Simulation summary

MgAg₃ (space group Pmmm) by HISS → computed band gap 0.00 eV
YScCS (space group P6₃mc) by LDA → computed band gap 0.00 eV
RhZnAl₄ (space group I4₁/amd) by HISS → computed band gap 0.00 eV
cubic CsCdCl3 (space group Pm-3m) by r2SCAN → computed band gap 2.46 eV [measured: CsCdCl3 (P63/mmc): optical gap = 4.75 eV (optical absorption)]